We ran PBE+rVV10L on hexagonal CdSe and found that its Hill shear modulus is 13.57 GPa, its Young's modulus E in the Hill approximation is 37.19 GPa, its C11 is 67.00 GPa, its C12 is 41.35 GPa and its C13 is 34.76 GPa. As measured, CdSe (P63mc) has a shear modulus of 15.3 GPa, a Young's modulus of 50 GPa, a C11 of 74.1 GPa, a C12 of 46.1 GPa and a C13 of 39.3 GPa (hexagonal, single crystal, constant electric field). We ran PET-OMat-S (machine-learned potential) on Fe2Co5Ni (space group P4/mmm, No. 123) and found that its Hill shear modulus is 59.33 GPa, its Young's modulus E in the Hill approximation is 158.9 GPa, its C11 is 295.4 GPa, its C12 is 66.59 GPa, its C13 is 134.8 GPa and its C33 is 220.7 GPa. When RhNi5Cu2Al8 (space group Cmmm, No. 65) is calculated with PET-OMat-S (machine-learned potential), the Hill shear modulus is 65.37 GPa, the Young's modulus E in the Hill approximation is 171.4 GPa, the Poisson's ratio (Hill) is 0.311, the aggregate compressional wave velocity V_P is 6.234 km/s, the isotropic aggregate V_S is 3.265 km/s and the Debye temperature Θ_D from the average sound velocity is 468.4 K. When zinc-blende SiGe (space group F-43m) is calculated with MACE-MPA-0 (machine-learned potential), the Hill shear modulus is 42.90 GPa, the Young's modulus E in the Hill approximation is 108.1 GPa, the total-energy difference E − E_Imm2 is 12.97 meV atom⁻¹, the Poisson's ratio (Hill) is 0.260, the estimated Vickers hardness (empirical correlation) is 6.478 GPa and the aggregate compressional wave velocity V_P is 5.862 km/s. When Ni2ZnGe (space group Fm-3m) is calculated with PET-OMat-S (machine-learned potential), the Hill shear modulus is 33.55 GPa, the Young's modulus E in the Hill approximation is 93.48 GPa, the C11 is 161.8 GPa, the C12 is 138.3 GPa, the C44 is 65.32 GPa and the Poisson's ratio (Hill) is 0.393. We ran PET-MAD-S 1.6 (machine-learned potential) on Zr2TiN3 (space group C2/m) and found that its Hill shear modulus is 137.3 GPa and its Young's modulus E in the Hill approximation is 340.4 GPa. We ran MACE-MPA-0 (machine-learned potential) on TiMo3Co8 (space group P-4m2, No. 115) and found that its Hill shear modulus is 76.47 GPa, its Young's modulus E in the Hill approximation is 201.1 GPa, its C11 is 291.6 GPa, its C12 is 116.1 GPa, its C13 is 133.8 GPa and its C33 is 276.3 GPa. We ran MACE-MPA-0 (machine-learned potential) on Nb4WSi (space group P4/mcc, No. 124) and found that its Hill shear modulus is 53.70 GPa, its Young's modulus E in the Hill approximation is 146.0 GPa, its C11 is 225.1 GPa, its C12 is 131.4 GPa, its C13 is 156.2 GPa and its C33 is 221.1 GPa. We ran PET-MAD-S 1.6 (machine-learned potential) on ordered MgSe0.4Te0.6 (space group R3m, No. 160) and found that its Hill shear modulus is 14.98 GPa, its Young's modulus E in the Hill approximation is 39.90 GPa, its C11 is 63.51 GPa, its C12 is 29.02 GPa, its C13 is 25.11 GPa and its C33 is 69.71 GPa. When RuNi3Si4 (space group Pm, No. 6) is calculated with GFN1-xTB (tight binding), the Hill shear modulus is 41.60 GPa, the Young's modulus E in the Hill approximation is 110.3 GPa, the Poisson's ratio (Hill) is 0.325, the aggregate compressional wave velocity V_P is 5.303 km/s, the isotropic aggregate V_S is 2.699 km/s and the Debye temperature Θ_D from the average sound velocity is 372.2 K. We ran GFN1-xTB (tight binding) on GeSi2 (space group Cm, No. 8) and found that its Hill shear modulus is 42.02 GPa and its Young's modulus E in the Hill approximation is 107.3 GPa. When W2Mg3 (space group Fmmm, No. 69) is calculated with PET-OMAD-S (machine-learned potential), the Hill shear modulus is 54.06 GPa, the Young's modulus E in the Hill approximation is 139.5 GPa, the Poisson's ratio (Hill) is 0.290, the aggregate compressional wave velocity V_P is 4.646 km/s, the isotropic aggregate V_S is 2.526 km/s and the Debye temperature Θ_D from the average sound velocity is 324.6 K. When NiCuAl5 (space group R3m, No. 160) is calculated with PET-OMat-S (machine-learned potential), the Hill shear modulus is 28.92 GPa, the Young's modulus E in the Hill approximation is 79.04 GPa, the C11 is 139.1 GPa, the C12 is 77.20 GPa, the C13 is 75.79 GPa and the C33 is 155.5 GPa. When LuTaO4 (space group Cmmm) is calculated with PBE, the Hill shear modulus is 88.96 GPa, the Young's modulus E in the Hill approximation is 230.0 GPa, the Poisson's ratio (Hill) is 0.293, the aggregate compressional wave velocity V_P is 5.819 km/s and the isotropic aggregate V_S is 3.149 km/s. When MgSnN2 (space group P3m1, No. 156) is calculated with RPBE (remark: doubtful), the Hill shear modulus is 50.99 GPa, the Young's modulus E in the Hill approximation is 130.7 GPa, the C11 is 182.9 GPa, the C12 is 77.19 GPa, the C13 is 52.00 GPa and the C33 is 173.9 GPa. When rutile-type FeF2 is calculated with CHGNet 0.3.0 (machine-learned potential), the Hill shear modulus is 18.15 GPa, the Young's modulus E in the Hill approximation is 49.95 GPa, the Poisson's ratio (Hill) is 0.376, the aggregate compressional wave velocity V_P is 4.749 km/s, the isotropic aggregate V_S is 2.117 km/s and the Debye temperature Θ_D from the average sound velocity is 303.8 K. In experiments on FeF2 (P42/mnm), the Debye temperature is 298 K. When MgZn2Se3 (space group Imm2) is calculated with SevenNet-l3i5 (machine-learned potential), the Hill shear modulus is 17.24 GPa, the Young's modulus E in the Hill approximation is 46.48 GPa, the Poisson's ratio (Hill) is 0.348, the aggregate compressional wave velocity V_P is 4.110 km/s, the isotropic aggregate V_S is 1.984 km/s and the Debye temperature Θ_D from the average sound velocity is 227.8 K. We ran CHGNet 0.3.0 (machine-learned potential) on Ba2FeNbO6 (space group P4/mmm) and found that its Hill shear modulus is 62.32 GPa, its Young's modulus E in the Hill approximation is 161.2 GPa, its C11 is 247.8 GPa, its C12 is 90.42 GPa, its C13 is 82.98 GPa and its C33 is 176.0 GPa. When geikielite (MgTiO3) (space group R-3) is calculated with rigid-ion Morse (force field), the Hill shear modulus is 78.90 GPa, the Young's modulus E in the Hill approximation is 204.1 GPa, the C11 is 324.1 GPa, the C12 is 127.8 GPa, the C13 is 81.63 GPa and the C33 is 267.8 GPa. When KLaHf2O6 (space group P4/mmm, No. 123) is calculated with r2SCAN+D3(BJ)-ATM, the Hill shear modulus is 99.50 GPa, the Young's modulus E in the Hill approximation is 252.2 GPa, the C11 is 345.6 GPa, the C12 is 73.87 GPa and the C13 is 103.6 GPa. When LaLuH6 (space group R-3m, No. 166) is calculated with PET-OMat-S (machine-learned potential), the Hill shear modulus is 32.17 GPa, the Young's modulus E in the Hill approximation is 85.57 GPa, the C11 is 169.8 GPa, the C12 is 49.03 GPa, the C13 is 28.34 GPa and the C33 is 204.7 GPa. When ZrTaN2 (space group P-6, No. 174) is calculated with SevenNet-l3i5 (machine-learned potential), the Hill shear modulus is 104.4 GPa, the Young's modulus E in the Hill approximation is 277.6 GPa, the C11 is 404.4 GPa, the C12 is 254.4 GPa, the C13 is 149.1 GPa and the C33 is 525.4 GPa. We ran GFN1-xTB (tight binding) on Nb (space group Im-3m) and found that its Hill shear modulus is 35.39 GPa, its Young's modulus E in the Hill approximation is 94.98 GPa, its C11 is 141.3 GPa, its C12 is 79.66 GPa, its C44 is 38.82 GPa and its Poisson's ratio (Hill) is 0.342. Measurements on it find a shear modulus of 37.5 GPa (bcc), a Young's modulus of 105 GPa (bcc, 298 K), a C11 of 246 GPa (cubic, single crystal, 298 K), a C12 of 134.7 GPa (bcc, single crystal), a C44 of 28.7 GPa (bcc, single crystal, adiabatic) and a Poisson's ratio of 0.3951 (298 K, quasi-isotropic). We ran SevenNet-l3i5 (machine-learned potential) on CdSnAl4O8 (space group F-43m) and found that its Hill shear modulus is 36.20 GPa, its Young's modulus E in the Hill approximation is 101.3 GPa, its C11 is 224.0 GPa, its C12 is 137.5 GPa and its C44 is 32.13 GPa.